In the lab, unstrained SiC (R3m) shows a volume of 10.35 Å³/atom (diffraction). With GFN1-xTB (tight binding), we obtain for SiC in Pmm2 (-1.2% equibiaxial strain in (010)) a volume of 11.2 Å³ per atom.
With HSEsol, we obtain for TiSiO4 in F-43m a calculated smallest direct gap of 5.890 eV.
With DFT-PBEsol, we obtain for FeCoB2 in P21/m (+1.2% shear strain between [100] and [010]) a net moment of 0.25 μB per atom.
Calculations on Pb2STe in P4/nmm with DFT (LDA) yield a calculated smallest direct gap of 0.317 eV.
Calculations on WMoO6 in Cmm2 with DFT-PBEsol (remark: doubtful) yield a hole mass (harmonic mean over directions) of 1.789 m_e.
Calculations on NiGe in F-43m with DFT-PBEsol yield a density of 6.052 g/cm³, a mean distance to the nearest neighbour of 2.270 Å, a lattice constant a of 5.243 Å and a shortest distance from Ni to another atom of 2.270 Å.
With revPBE, we obtain for ZrGeO4 in Pmn21 (+3% equibiaxial strain in (100)) a calculated band gap of 1.77 eV.
With DFT (r2SCAN), we obtain for TaMo2N3 in P63/mmc an energy of formation of -0.68 eV per atom.
Calculations on Ge3Si3N8 in R3 (-1.6% equibiaxial strain in (0001)) with HSE06@PBE yield a calculated smallest direct gap of 5.036 eV.
Calculations on scheelite HfGeO4 with r2SCAN+SOC yield a calculated smallest direct gap of 5.142 eV.
With PBE+U, we obtain for Na4VFe3O8 in C2/m a lattice constant a of 11.40 Å, a lattice constant b of 6.133 Å, a lattice constant c of 5.289 Å and a β of the conventional cell of 107.9 °.
Calculations on ReWSe2Te2 in P-6m2 with rev-vdW-DF2 yield a density of 9.338 g/cm³, a mean distance to the nearest neighbour of 2.631 Å, a lattice constant a of 3.482 Å, a lattice constant c of 13.26 Å and a mean distance from the Re site to its 6 nearest neighbours of 2.534 Å.
With DFT-PBE, we obtain for GeSi7C8 in P3m1 a mean electron mass of 0.36 electron masses.
With DFT (LDA), we obtain for Ga2CO in P3m1 a volume of 12.0 Å³ per atom.
With GFN1-xTB (tight binding), we obtain for In3BP2As2 in Pmm2 a lowest optical phonon at the zone centre (negative if imaginary) of -250.2 cm⁻¹.
With PBE+D3(BJ), we obtain for W2Mo2SSe7 in Cm (+1.5% equibiaxial strain in (100)) a volume of 20.0 Å³ per atom.
Calculations on LuGaO3 in R3c with DFT-PBE yield a calculated band gap of 2.99 eV.
Calculations on Ge-IV (-2% equibiaxial strain in (111)) with GFN1-xTB (tight binding) yield a density of states within about 0.2 eV of the Fermi level of 0.194 states/eV per atom, an energy relative to the unstrained cell of 6.742 meV/atom and a mean in-plane stress, positive in tension of -2.382 GPa.
With DFT-PBEsol, we obtain for ScIn2N3 in P3m1 (remark: doubtful) a mean electronic relative permittivity of 8.496.
Calculations on TiHfO4 in F-43m (+1% (001) biaxial strain, out-of-plane dimension fixed) with DFT (r2SCAN) yield an energy relative to the unstrained cell of 3.218 meV/atom and a mean in-plane stress, positive in tension of 1.878 GPa.
With DFT-PBEsol, we obtain for YSc3Ga3N7 in I4mm (on the lattice of YSc3In3N7) (remark: doubtful: a control may not isolate what it is meant to, or may not be quite as described) a calculated smallest direct gap of 0.293 eV.
Calculations on Fe4Ni in Fmmm (-1% equibiaxial strain in (001)) with MACE-MPA-0 (machine-learned potential) yield a volume of 11.7 Å³ per atom.
With HSE06@PBE, we obtain for B12GeC2 in Cm ([001] axis strained by +2.4%, remaining dimensions unchanged) a calculated band gap of 2.99 eV.
With HSE03, we obtain for Pb3ZrTi2O9 in Pmm2 a calculated band gap of 3.11 eV.
When unstrained NaS (α, Na2O2 type, P-62m) is measured, the density is 2.01 g/cm³. When unstrained NaS (P-62m) is measured, a = 7.629, c = 5.394 Å (X-ray rotation and powder photographs). Calculations on α-NaS in P-62m (+1% equibiaxial strain in (0001)) with DFT-PBE yield a lattice constant a of 7.748 Å, a lattice constant c of 5.365 Å, a density of 1.966 g/cm³, a mean distance to the nearest neighbour of 2.533 Å, a shortest distance from Na to its first shell of neighbours of 2.881 Å and a longest distance from Na to its first shell of neighbours of 2.973 Å.
With PBE+U, we obtain for Cd3ZnSe2Te2 in P3m1 ([0001] axis strained by -4.5%, remaining dimensions unchanged) a calculated band gap of 0.25 eV.
With DFT-PBEsol, we obtain for Cr3ZrCN3 in P3m1 a density of 6.950 g/cm³, a mean distance to the nearest neighbour of 2.041 Å, a lattice constant a of 2.789 Å, a lattice constant c of 10.68 Å and a mean distance from the Zr site to its 6 nearest neighbours of 2.303 Å.
With PBE+U, we obtain for KNiGaF6 in Imma an energy of formation of -2.81 eV per atom.
With WC, we obtain for Cs in Im-3m a density of states within about 0.2 eV of the Fermi level of 1.285 states/eV per atom and a mean Fermi velocity of 5.353 10⁵ m/s.
With DFT-PBEsol, we obtain for α-quartz SiO2 an energy relative to the P212121 structure of 1.42 meV/atom.
In experiments on unstrained BaTiO3 (P4mm), the smallest direct gap is 3.05 eV (298 K, optical absorption). Calculations on rhombohedral BaTiO3 (+2% equibiaxial strain in (0001)) with hybrid DFT (HSE06) yield a calculated smallest direct gap of 4.663 eV.
With revPBE, we obtain for a 2D sheet of ZrPtS2Se2 (ΔL/L0 = +3% along the in-plane direction orthogonal to a shortest lattice vector, other dimensions clamped) (remark: doubtful) a hole mass (harmonic mean over directions) of 0.375 m_e.